Calculated properties

| crystal | space group | theory | result | observed |
|---|---|---|---|---|
| half-Heusler ScAuSn | - | r2SCAN meta-GGA | D$_{calc}$ 8.87 g/cm3; decomposition energy (negative if stable) -167 meV atom⁻¹; cohesive energy (E$_{coh}$) 4.42 eV per atom | - |
| SrIr2Sn2 | P4/nmm | r2SCAN meta-GGA | magnetization M 0.00 μB/atom | - |
| MgAl$_{2}$S$_{4}$ | Imma | DD-RSH-CAM | computed E$_{gap}$ 3.09 eV | MgAl2S4 (Pnma): optical gap = 4.33 eV (at 13 K, by optical absorption, on a single crystal) |
| LuNi$_{4}$Sb | F-43m | r2SCAN meta-GGA | formation energy per atom -0.33 eV per atom | - |
| NiVO(OH)$_{4}$·H$_{2}$O | P1 | DFT (PBEsol) | largest local moment 1.44 Bohr magnetons; μ$_{0M}$ 0.00 T; energy gain of the FM state over the most stable alternative spin configuration -50 meV per magnetic atom | - |
| Ra$_{3}$Bi$_{4}$O$_{12}$ | Im-3m | r2SCAN meta-GGA | computed E$_{gap}$ 0.00 eV | - |
| PbPtBr$_{6}$ | I-4 | HSE06 hybrid DFT | computed E$_{gap}$ 2.08 eV | - |
| LaZn$_{2}$Al$_{2}$ | I4/mmm | DFT (PBE) | D$_{calc}$ 5.36 g/cm3; decomposition energy (negative if stable) -78 meV atom⁻¹; cohesive energy (E$_{coh}$) 3.12 eV per atom; N(E$_{F}$) 0.33 per eV per atom | - |